Computed values

NaGaGeO4 [#82]; MACE-MPA-0 (machine-learned potential); mean atomic volume: 15 Å³ per atom
methane [#15], at 4 GPa; r²SCAN+D3(BJ); mean atomic volume: 6 Å³ per atom
β-MoNi4; SCAN+rVV10; mean atomic volume: 11 Å³ per atom; vs measured: volume = 11.66 Å³/atom (diffraction)
SiSn [#8], at 3 GPa; LDA; mean atomic volume: 25 Å³ per atom
beta-vanadium pentoxide [#11], ε_biax = -2.4% in the (001) plane; LDA; mean atomic volume: 11 Å³ per atom; vs measured: unstrained V2O5 (Pmmn): volume = 12.91 Å³/atom (diffraction)
NaBiHf2O6 [#44], -1% strain applied along the [001] axis; PBEsol; mean atomic volume: 13 Å³ per atom
Li2BaP2 [#139]; revTPSS; mean atomic volume: 20 Å³ per atom
WPt5 [#189], +2% strain applied along the [1-100] axis; SevenNet-0 (machine-learned potential); mean atomic volume: 16 Å³ per atom
zirconium monosulfide [#189]; PBEsol; mean atomic volume: 19 Å³ per atom; vs measured: ZrS (P4/nmm): volume = 19.88 Å³/atom (diffraction)
AgIn3As2Se2 [#115]; r2SCAN; mean atomic volume: 28 Å³ per atom
LiVTe2 [#194], ε_biax = -1% in the (0001) plane; MS2; mean atomic volume: 21 Å³ per atom
Y2Ir2In [#71]; PET-OMAD-S (machine-learned potential); mean atomic volume: 21 Å³ per atom
YbPdAg4 [#216]; r²SCAN+SOC; mean atomic volume: 19 Å³ per atom
magnesium tetraphosphide [#14], at 7.5 GPa; PBEsol; mean atomic volume: 18 Å³ per atom; vs measured: MgP4 (P21/c) at ambient pressure: volume = 19.46 Å³/atom (diffraction)
Pb3Zn2SeSTe3 [#8]; r2SCAN; mean atomic volume: 32 Å³ per atom
Li2SnPbBr6 [#6]; PBEsol; mean atomic volume: 31 Å³ per atom
CaAl2Se4 [#82]; PBEsol; mean atomic volume: 25 Å³ per atom
Cu2In4SbPS4 [C222]; PBEsol; mean atomic volume: 24 Å³ per atom
γ-InSe [R3m], +3% uniaxial strain along [1-100]; PBEsol+D3; mean atomic volume: 29 Å³ per atom
rock-salt ZnO [Fm-3m]; rVV10; mean atomic volume: 10 Å³ per atom; vs measured: ZnO (P63mc): volume = 11.90 Å³/atom (293 K, diffraction)
AgAlSiSe4 [#82]; LDA; mean atomic volume: 23 Å³ per atom
Sn2Si2Ge [#160]; HSE06; mean atomic volume: 26 Å³ per atom
InAl2P3 [I-4m2], at 2 GPa; PET-OMAD-S (machine-learned potential); mean atomic volume: 21 Å³ per atom
ZrTiV2N4 [#47]; SevenNet-l3i5 (machine-learned potential); mean atomic volume: 10 Å³ per atom